How well do first-principles methods describe C6H7AuN4 (P-1)?

Volume. In the lab it is 12.07 Å³/atom (295 K, diffraction). Calculations give 10.96 Å³/atom with r2SCAN+rVV10.